DFT results

Calculations on ordered AlP0.25Sb0.25As0.5 (I-4) (+0.8% biaxial strain in the (110) plane) with r²SCAN yield a calculated bandgap of 1.34 eV.

Calculations on ordered BiSbSe1.5S0.5Te (Cm) with PBE+D3(BJ) yield a conduction-band effective mass of 0.13 m0.

With GFN1-xTB (tight binding), we obtain for ordered Ga0.5Al0.5P (R3m) (+1.2% shear strain between [0001] and [1-100]) (remark: without LO-TO splitting) a top zone-centre optical mode of 396 cm^-1.

With PBEsol, we obtain for NbWV2O8 (Cmm2) (+2.4% biaxial strain in the (100) plane) a near-Fermi-level density of states (DOS, window half-width ≈ 0.4 eV) of 0.417 states/eV per atom, a degree of spin polarisation around E_F of 17.88 %, a largest atomic spin magnetic moment of 1.616 Bohr magnetons, an energy difference ΔE with respect to the unstrained lattice of 17.22 meV/atom and an average of the two in-plane principal stresses (tension taken as positive) of 10.56 GPa.

Calculations on ordered Hg0.25Zn0.75Se0.5Te0.5 (Pmm2) with PBEsol yield a K_0 of 54 GPa.

Calculations on KCu3MnS4 (P-43m) with SCAN yield a total magnetic moment per atom of 0.33 Bohr magnetons per atom.

With optB88-vdW, we obtain for Nb3WO8 (Cmmm) (remark: doubtful: it includes the strain energy of another functional's geometry) a ΔE_f of -2.68 eV per atom.

Calculations on KNiAsO4 (R-3) with r²SCAN yield a largest atomic spin magnetic moment of 1.690 Bohr magnetons. Experimentally, it has an ordered moment of 1.8 μB (for Ni, neutron powder diffraction).

With PBE+D3, we obtain for rhombohedral bismuth selenide (R-3m) (at 3 GPa) (remark: without LO-TO splitting) a top zone-centre optical mode of 190 cm^-1. As measured, Bi2Se3 (rhombohedral alpha, R-3m) at ambient pressure has a highest zone-centre phonon of 172 cm⁻¹ (single crystal, Raman spectroscopy).

With PBEsol, we obtain for 4H hexagonal silver (-0.75% uniaxial strain along [1-100]) a wavenumber of the lowest-lying optical phonon at the Brillouin zone centre (negative if imaginary) of 51.87 cm^-1.

Calculations on SnHgSeTe (Pmm2) with PW91 yield a near-Fermi-level density of states (DOS, window half-width ≈ 0.2 eV) of 0.199 states/eV per atom and an average Fermi velocity of 6.707 10⁵ m/s.

With PET-OMAD-S (machine-learned potential), we obtain for Hf2Zr3TiN6 (P3m1) (-3.6% biaxial strain in the (0001) plane, other dimensions held) an energy difference ΔE with respect to the unstrained lattice of 55.20 meV/atom and an average of the two in-plane principal stresses (tension taken as positive) of -23.77 GPa.

Calculations on bismuth oxide (Fd-3m) (-0.5% biaxial strain in the (111) plane) with rev-vdW-DF2 yield a cell volume per atom of 17.7 Å³/atom. In experiments on unstrained Bi2O3 (P-421c), the volume is 16.88 Å³/atom (diffraction).

Calculations on thallium (Fm-3m) (+1.5% shear strain between [001] and [110]) with rSCAN yield a near-Fermi-level density of states (DOS, window half-width ≈ 0.2 eV) of 0.513 states/eV per atom and an average Fermi velocity of 12.19 10⁵ m/s.

Calculations on CoPt2Cu (P-6m2) with PBE yield a cell volume per atom of 13.8 Å³/atom.

Calculations on FeCo6Ni5 (P3m1) with r²SCAN yield a near-Fermi-level density of states (DOS, window half-width ≈ 0.4 eV) of 0.805 states/eV per atom, a degree of spin polarisation around E_F of -66.20 % and a largest atomic spin magnetic moment of 2.890 Bohr magnetons.